Simulation summary

CdZn2S3 in Imm2, #44, indium replacing cadmium, 1/5 substitution by r²SCAN -> calculated widest gap near the Fermi level 1.806 eV, calculated gap between filled and empty levels 0.000 eV
K3TcC4N4O2 in P-1, #2 by PBE0 -> calculated widest gap near the Fermi level 4.621 eV, calculated gap between filled and empty levels 4.621 eV
CdIn2Se4 in I41/amd by HSE -> calculated widest gap near the Fermi level 1.078 eV, calculated gap between filled and empty levels 1.078 eV [expt.: CdIn2Se4 (phase not stated): band gap = 1.55 eV (298 K)]
Sr2ScSbO6 in C2/m, Bi substituting for Sb, 1 in 4 by GGA-PBEsol -> calculated widest gap near the Fermi level 2.401 eV, calculated gap between filled and empty levels 2.401 eV
chalcopyrite CuGaS2 in I-42d, Rh substituting for Cu, 1 in 8 by revPBE0 (remark: doubtful: the run may have ended in a false, metastable or unconverged electronic or spin state) -> calculated widest gap near the Fermi level 0.774 eV, calculated gap between filled and empty levels 0.000 eV [expt.: undoped CuGaS2 (chalcopyrite, I-42d): band gap = 2.4 eV (direct)]
HMnOCl in Cmc21, #36, iron replacing manganese, 1/8 substitution by DD-RSH-CAM -> calculated widest gap near the Fermi level 5.659 eV, calculated gap between filled and empty levels 5.659 eV, net spin moment of the cell 1 μB, largest spin moment on one atom 4.526 μB
Ba3SrNb2O9 in P-3m1, #164, arsenic replacing niobium, 1/4 substitution by HISS -> calculated widest gap near the Fermi level 5.335 eV, calculated gap between filled and empty levels 5.335 eV
Ag2CdSnS4 in Pm, #6 by BLYP+D3(BJ) -> calculated widest gap near the Fermi level 0.274 eV, calculated gap between filled and empty levels 0.071 eV
clinopyroxene magnesium metagermanate in C2/c, #15, ruthenium replacing germanium, 1/8 substitution by HISS -> calculated widest gap near the Fermi level 3.779 eV, calculated gap between filled and empty levels 3.779 eV [expt.: undoped MgGeO3 (Pbca): optical gap = 5.68 eV (polycrystal, 295 K, diffuse reflectance)]
ordered InP0.375As0.625 in P3m1, #156 by HSE03 -> calculated widest gap near the Fermi level 0.517 eV, calculated gap between filled and empty levels 0.517 eV
Rb2SiAs2 in Ibam, #72 by HSE -> calculated widest gap near the Fermi level 1.699 eV, calculated gap between filled and empty levels 1.699 eV
alpha-strontium metatantalate, silver replacing strontium, 1/4 substitution by HSE -> calculated widest gap near the Fermi level 2.628 eV, calculated gap between filled and empty levels 1.295 eV, net spin moment of the cell 1 μB, largest spin moment on one atom 0.483 μB [expt.: undoped SrTa2O6 (orthorhombic, Pnma): band gap = 4.4 eV]
Ca2TeCl2 in P-3m1, #164, selenium replacing tellurium, 1/6 substitution by HSE (remark: doubtful: the cells may differ in a second way, such as a distortion that only some of them made, so their differences needn't come from the stated change) -> calculated widest gap near the Fermi level 3.369 eV, calculated gap between filled and empty levels 3.369 eV
strontium stannate (SrSnO3) in Imma, #74, calcium replacing strontium, 1/6 substitution by TPSSh -> calculated widest gap near the Fermi level 3.017 eV, calculated gap between filled and empty levels 3.017 eV [expt.: undoped SrSnO3 (Pnma): band gap = 3.93 eV]
Fr2AgSbCl6 in Fm-3m, #225, neutral interstitial chlorine, supercell size: 30 atoms by DD-RSH-CAM (remark: doubtful) -> calculated widest gap near the Fermi level 2.219 eV
ordered Hg0.5Zn0.5S0.75Se0.25 in Pm, #6, neutral antisite mercury on the zinc sublattice (next to 2 S and 2 Se), supercell size: 32 atoms by revPBE0 -> calculated widest gap near the Fermi level 2.017 eV, calculated gap between filled and empty levels 2.017 eV
La3CuSnS7 in P63, #173, zinc replacing copper, 1/4 substitution by HSE -> calculated widest gap near the Fermi level 2.213 eV, calculated gap between filled and empty levels 0.000 eV
huntite-type LaFe3B4O12 by HISS (remark: not the ground state) -> calculated widest gap near the Fermi level 4.611 eV, calculated gap between filled and empty levels 4.611 eV, largest spin moment on one atom 4.266 μB
ordered AlP0.125As0.625Sb0.25 in Pm, #6 by HSE -> calculated widest gap near the Fermi level 1.460 eV, calculated gap between filled and empty levels 1.460 eV
ordered In0.2Al0.8P in I-4m2, #119 by HSE -> calculated widest gap near the Fermi level 2.198 eV, calculated gap between filled and empty levels 2.198 eV
In2AlPSb2 in Cm, #8, gallium replacing aluminum (next to 2 P and 2 Sb), 1/6 substitution by HSE -> calculated widest gap near the Fermi level 0.665 eV, calculated gap between filled and empty levels 0.665 eV
Nb6Mn3O11 in P-3m1, #164, neutral manganese vacancy (6-fold site), supercell size: 40 atoms by HSE (remark: not the ground state; doubtful: the moment doesn't fit the electron count, so bands are partly filled on this k-mesh) -> calculated widest gap near the Fermi level 1.245 eV, calculated gap between filled and empty levels 0.000 eV, net spin moment of the cell 24.5 μB, largest spin moment on one atom 4.556 μB
SrZnC2O6 in R-3, #148, sulfur replacing oxygen, dopant: S, 4.17% by HSEsol -> calculated widest gap near the Fermi level 4.947 eV, calculated gap between filled and empty levels 4.947 eV
sodium manganese trichloride (NaMnCl3) in R-3, #148 by HSE -> calculated widest gap near the Fermi level 5.299 eV, calculated gap between filled and empty levels 5.299 eV, largest spin moment on one atom 4.583 μB
AgZn2AlO4 in I-42m, #121, chlorine replacing oxygen, 1/20 substitution by r²SCAN -> calculated widest gap near the Fermi level 0.782 eV, calculated gap between filled and empty levels 0.000 eV
potassium dimolybdate (K2Mo2O7) in P-1, #2 by HSE -> calculated widest gap near the Fermi level 5.067 eV, calculated gap between filled and empty levels 5.067 eV
BaSnTi2O6 in P4mm, #99 by CAM-B3LYP (remark: doubtful: it relaxed to a cell whose proportions differ from the given one's by over 8%) -> calculated widest gap near the Fermi level 5.201 eV, calculated gap between filled and empty levels 5.201 eV
In2Al6P5As3 in P3m1, neutral P vacancy (site 3 of 5), 48-atom cell by HSE (remark: doubtful) -> calculated widest gap near the Fermi level 0.311 eV, net spin moment of the cell 1 μB
K2Pb2O3 in I213, #199, neutral potassium vacancy, supercell size: 28 atoms by LDA -> calculated widest gap near the Fermi level 1.635 eV, calculated gap between filled and empty levels 0.000 eV
Sr2Zn2Sb2O in P63/mmc by MS0 -> calculated widest gap near the Fermi level 0.675 eV, calculated gap between filled and empty levels 0.675 eV
ordered In0.25Ga0.25Al0.5N in I-4, #82, neutral antisite indium on the gallium sublattice, supercell size: 32 atoms by HSE06@PBE -> calculated widest gap near the Fermi level 3.200 eV, calculated gap between filled and empty levels 3.200 eV
huntite-type NdAl3B4O12 by HSE (remark: doubtful) -> calculated widest gap near the Fermi level 5.665 eV, calculated gap between filled and empty levels 5.665 eV